First-principles data

With PBEsol+DMFT, we obtain for ordered Mn₃Si₀.₅Ge₀.₅ [P4/mmm] a maximum dynamically screened moment of a d shell in the paramagnetic state of 2.850 Bohr magnetons and a largest instantaneous d-shell magnetic moment of 3.166 Bohr magnetons.
With r²SCAN, we obtain for Cu_Ta in body-centered cubic Ta (1 in 32) a substitution energy E_sub of 0.72 eV.
Calculations on Cr_Ge in chalcopyrite CdGeAs₂ (25% Cr) with MS2 yield a net magnetic moment of the simulation cell (spin only) of 2 Bohr magnetons and a maximum site-projected spin moment of 2.382 Bohr magnetons.
Calculations on Zr4Ag4Si3Ge5 [I4mm] with PBEsol yield a ΔH_f of -0.46 eV/atom.
With SOGGA, we obtain for V_O× (site 5 of 5) in NiCa₂Te₄O₁₀Cl₂ [P1̄] (38-atom cell, from the pure elements) (remark: doubtful: it includes the strain energy of another functional's geometry) a defect formation enthalpy ΔH_f of 3.35 eV.
Calculations on TmSb [Fm-3m] with HSEsol yield an average DOS within approximately ±0.2 eV of the Fermi level of 1.311 states/eV per atom, a spin polarization near E_F of -60.43 % and a maximum site-projected spin moment of 1.347 Bohr magnetons.
Calculations on Al₅RhLa [P4/mmm] with HSE12s yield an average DOS within approximately ±0.4 eV of the Fermi level of 0.234 states/eV per atom.
Calculations on CsCl-type InYb with mBEEF yield an average DOS within approximately ±0.4 eV of the Fermi level of 0.425 states/eV per atom.
With SCAN+rVV10, we obtain for Se_P (site 2 of 2) in Hg₂Ge₂P₃As [C2] (1 in 12) (remark: doubtful: it includes the strain energy of another functional's geometry) a substitution energy E_sub of 0.12 eV.
With LDA, we obtain for Ga substituting for Be in BeZn3Se4 [I-42m] (1 in 4) a calculated max. energy gap near E_F of 1.240 eV and a calculated ε(lowest unoccupied) − ε(highest occupied) of 0.000 eV.
With HSE06, we obtain for a (001)-oriented surface of AuKI₄ [P2₁/c] (20.3 Å film) a ⟨d_NN⟩ of 2.799 angstrom, a slab thickness between the outermost nuclei of 19.21 angstrom and a shortest interatomic distance of 2.628 angstrom.
Calculations on a (100)-oriented surface of CrRb₂Cl₄ [I4/mmm] (9.9 Å film) with r²SCAN+rVV10 (remark: doubtful: it includes the strain energy of another functional's geometry) yield a surface energy per unit area of 0.28 J/m2.
With PBEsol, we obtain for the (110) surface of InGaAsSb [P2221] (17.3 Å film) an IP of 4.64 eV.
With PET-OMAD-S (machine-learned potential), we obtain for Sn₄Cu [Ccce] a Debye temperature from elastic constants of 143.1 K.
Calculations on a (100)-oriented surface of RuLaNAs [P4/nmm] (4.0 Å film) with r²SCAN yield an electron work function of 3.13 eV.
With TM, we obtain for a (100)-oriented surface of Rh₂Ti₂La [I4/mmm] (4.3 Å film) an electron work function of 3.63 eV.
Calculations on Ga₃Nb₅ [I4/mcm] with r²SCAN+SOC (remark: doubtful: it includes the strain energy of another functional's geometry) yield a ΔH_f of -0.41 eV/atom. As measured, it has a formation enthalpy of -212 kJ/mol (powder, high-temperature direct synthesis calorimetry).
With LDA, we obtain for a (110)-oriented surface of NiCrN₂ [I4̄2d] (4.5 Å film) an electron work function of 4.97 eV.
With PBEsol, we obtain for a (010)-oriented surface of Ti₅ZrC₆ [C2/m] (9.3 Å film) a surface energy per unit area of 3.91 J/m2.
Calculations on AlAu [P6₃/mcm] with LDA yield an average DOS within approximately ±0.4 eV of the Fermi level of 0.214 states/eV per atom.
Calculations on a (010)-oriented surface of Ga₄Cu₂YCa [Amm2] (10.6 Å film) with r²SCAN yield a ⟨d_NN⟩ of 2.640 angstrom, a slab thickness between the outermost nuclei of 9.089 angstrom and a shortest interatomic distance of 2.508 angstrom.
With N12, we obtain for Ga₂Ag₂Te₃Se [Fmm2] an average DOS within approximately ±0.4 eV of the Fermi level of 0.131 states/eV per atom and a mixing enthalpy with respect to P4̄m2 AgGaTe₂ and P4̄m2 AgGaSe₂ of 8.437 meV/atom.
With PBEsol, we obtain for Cd_In in ordered In₀.₂Al₀.₈P [I4̄m2] (1 in 5) (remark: doubtful) a net magnetic moment of the simulation cell (spin only) of 0.426 Bohr magnetons and a maximum site-projected spin moment of 0.031 Bohr magnetons.
With r²SCAN, we obtain for a (010)-oriented surface of Y₃GeTe₂ [C2/m] (12.7 Å film) a surface energy per unit area of 1.40 J/m2.